Calculated properties

Measurements on Sr3SbN (Pm-3m) find an optical gap of 1.15 eV (at an unstated temperature, by diffuse reflectance, on a powder). inverse perovskite Sr3SbN was studied in r2SCAN+rVV10, where its calculated E_g (direct) equals 0.51 eV.
Within HSE06 hybrid DFT, In2Te2Se (#9) is found to have a calculated E_g (direct) of 1.70 eV.